compound; space group; system; theory; remark; result; measured
CuGaSSe; I2₁2₁2₁, #24; -; DFT-HSE06; doubtful: two programs disagree under PBEsol; lattice constant c 10.83 Å; -
Ta5Nb; P4/mmm; -; DFT-r2SCAN; -; calculated band gap 0.00 eV; -
GaPbIO₆; P312, #149; -; MACE-MPA-0 (machine-learned potential); -; B_0 82 GPa; -
ordered Sn₀.₁Ge₀.₃Si₀.₆; I-4m2, #119; -; PET-MAD-S 1.6 (machine-learned potential); -; average volume per atom 22.2 Å^3/atom; -
Ta₃Cr; P4/mmm, #123; under biaxial strain of +1% in the (100) plane; PET-OMat-S (machine-learned potential); without LO-TO splitting; highest-frequency Γ mode without LO–TO splitting 246 cm⁻¹; -
MgAgSeSO6; Cm; -; DFT-HSE06; -; calculated band gap 0.00 eV; -
Ti₆Al₂C; P4/mmm, #123; -; DFT-r2SCAN; -; average volume per atom 15.4 Å^3/atom; -
Y₃As₂Bi; P-3m1, #164; under biaxial strain of -1.6% in the (0001) plane; DFT (LDA); -; D(E) averaged from about 0.2 eV below to about 0.2 eV above E_F 0.232 states/eV per atom; -
MgYIr2Ga2; P-3m1; -2% biaxial strain in the (0001) plane; r²SCAN+D3(BJ)-ATM+SOC; -; average volume per atom 17.0 Å^3/atom; -
Co₂Si₂Ge; P-3m1, #164; -; DFT-r2SCAN; -; "D(E) averaged from about 0.2 eV below to about 0.2 eV above E_F 0.323 states/eV per atom; polarization-averaged intraband plasma energy 3.031 eV; ab-plane unscreened plasma frequency 3.303 eV; c-axis unscreened plasma energy 2.396 eV; orientationally averaged ρλ figure of merit 21.79 10⁻¹⁶ Ω m²; (ρλ)_ab 18.95 10⁻¹⁶ Ω m²"; -
SrC2-II; C2/c; -; SevenNet-0 (machine-learned potential); -; average volume per atom 19.5 Å^3/atom; volume 19.25 Å³/atom (diffraction)
Zn₂OCl₂; P-3m1, #164; -; r²SCAN+D3(BJ); -; lowest optical phonon frequency at Γ (imaginary shown as negative) -54.14 cm⁻¹; -
LuSc₂S₄; C2/m, #12; -; DFT-PBEsol; -; "aggregate compressional wave velocity V_P 5.352 km/s; isotropic aggregate V_S 3.240 km/s; elastic-constant Debye temperature T_D 391.9 K"; -
YNi₂Zn₃; P6/mmm, #191; -; DFT-PBEsol; -; "(ρλ)_ab 11.70 10⁻¹⁶ Ω m²; ρ_0 × λ (∥ c) 6.446 10⁻¹⁶ Ω m²; VRH Poisson's ratio 0.299; aggregate compressional wave velocity V_P 5.123 km/s; isotropic aggregate V_S 2.744 km/s; elastic-constant Debye temperature T_D 371.8 K"; -
InGa4P5; R3m; -; r²SCAN+SOC; -; calculated band gap 1.49 eV; -
ScPdCuGe₂; I-4m2, #119; -; optB86b-vdW; -; D(E) averaged from about 0.2 eV below to about 0.2 eV above E_F 0.371 states/eV per atom; -
BeZn₃Te₄; I-42m, #121; under biaxial strain of +2% in the (001) plane; DSH; -; calculated direct gap E_g,dir 2.907 eV; -
Na2TiTeO6; Fm-3m; -; mBJ; -; calculated band gap 2.64 eV; -
Bi₄TeSO₁₂; C222, #21; -; PBEsol+D3; doubtful: it includes the strain energy of another functional's geometry; alloy formation enthalpy from the Ccce parent compounds Bi₂TeO₆ and Bi₂SO₆ 28.21 meV/atom; -
Hf2GaN; R3m; at 2.5 GPa; OFR2; -; average volume per atom 14.9 Å^3/atom; -
YInSc₂Ga₂N₆; Cm, #8; cell parameters taken from YInSc₂Al₂N₆; DFT-PBEsol; without LO-TO splitting; highest-frequency Γ mode without LO–TO splitting 657 cm⁻¹; -
Ti₂Rh; Fd-3m, #227; -; DFT-r2SCAN; -; lowest optical phonon frequency at Γ (imaginary shown as negative) -163.9 cm⁻¹; -
ordered Mg₀.₂₅Cd₀.₅Zn₀.₂₅S; P-42m, #111; -; DFT-PBEsol; -; average volume per atom 22.7 Å^3/atom; -
ordered ZrTiAs₀.₅Sb₀.₅; I4mm, #107; -; DFT-r2SCAN; -; "density ρ 6.867 g cm⁻³; average nearest-neighbor distance 2.769 Å; lattice constant a 3.874 Å; lattice constant c 15.30 Å; mean bond length between the As site and its 9 nearest neighbours 2.775 Å"; -
BAl₄AsSb₄; R3m, #160; -; PET-OMAD-S (machine-learned potential); -; "elastic stiffness coefficient c44 26.51 GPa; VRH Poisson's ratio 0.304; empirically predicted hardness H_V 3.792 GPa; aggregate compressional wave velocity V_P 4.530 km/s; isotropic aggregate V_S 2.402 km/s; elastic-constant Debye temperature T_D 269.9 K"; -
alpha-WC; -; -; SevenNet-0 (machine-learned potential); -; average volume per atom 10.6 Å^3/atom; volume 10.32 Å³/atom (diffraction)
Cu₂MgGeSSe₃; Cm, #8; at 2 GPa; DFT (LDA); -; calculated band gap 0.37 eV; -
ScNb₂B₆; P6/mmm, #191; -; DFT-PBEsol; -; "D(E) averaged from about 0.2 eV below to about 0.2 eV above E_F 0.208 states/eV per atom; Hill-averaged shear modulus G_H 237.8 GPa; Hill Young's modulus E_H 552.0 GPa; elastic stiffness coefficient c11 609.9 GPa; elastic stiffness coefficient c12 86.29 GPa; elastic stiffness coefficient c13 151.4 GPa"; -
Mg2Zn5S5Te2; R3m; -; DFT-r2SCAN; -; "density ρ 4.086 g cm⁻³; average nearest-neighbor distance 2.418 Å; lattice constant a 4.025 Å; lattice constant c 68.75 Å; mean bond length between the Mg site and its 4 nearest neighbours 2.451 Å"; -
GaAlBNAs₂; Cm, #8; -; PET-MAD-S 1.6 (machine-learned potential); -; B_0 93 GPa; -
ordered Hf₀.₅Zr₀.₂₅Ti₀.₂₅N; Cmmm, #65; -; vdW-DF-C09; doubtful: the k-mesh, or the interpolation on it, may be too coarse; D(E) averaged from about 0.2 eV below to about 0.2 eV above E_F 0.383 states/eV per atom; -
ordered NaCuS₀.₅Se₀.₅; Amm2, #38; -; r²SCAN+D3(BJ)-ATM; -; "lowest optical phonon frequency at Γ (imaginary shown as negative) 16.88 cm⁻¹; average high-frequency dielectric constant 5.778; long-wavelength index of refraction (isotropic average) 2.404"; -